Compound, Symmetry, observed, Functional, Remark, Calculated bandgap [eV]
ZrO2, Pca21, ZrO2 (phase not stated): band gap 6.0 eV (298 K), r2SCAN+rVV10, -, 4.40
ScRhPtZn, F-43m, -, DFT (r2SCAN), -, 0.00
O3Rb2Sn2, Pm-3m, -, G0W0 with spin-orbit coupling, -, 2.91
Pb4SeTe3, Pm-3m, -, r2SCAN+rVV10, -, 0.29
RbVCl6, R-3, -, r2SCAN+rVV10, -, 1.09
Tl2InI3, Cmmm, -, hybrid DFT (HSE06), -, 1.30
Y2CF2, P-3m1, -, DD-r2SCANH with spin-orbit coupling, -, 2.33
Na2VO2N, Pna21, -, hybrid DFT (HSE06), -, 3.85
DyP2Se6Tl, P2_1, "band gap 2.03 eV (powder, diffuse reflectance)", hybrid DFT (HSE06), 4f levels left out, 2.06
CuLi2PSi, Amm2, -, DFT-PBE, -, 0.00
BeGeN2, Pmc21, -, DFT (r2SCAN), -, 3.88
SICl2, C2/m, -, r2SCAN+rVV10, -, 1.77
Cl6CuPa, R3, -, DFT (r2SCAN), -, 0.95
FSeY, Pnma, -, hybrid DFT (HSE06), -, 3.77
Ge11Si3, R3, -, hybrid DFT (HSE06), -, 1.05
Tl2GeI4, P21212, -, DD-r2SCANH with spin-orbit coupling, -, 2.89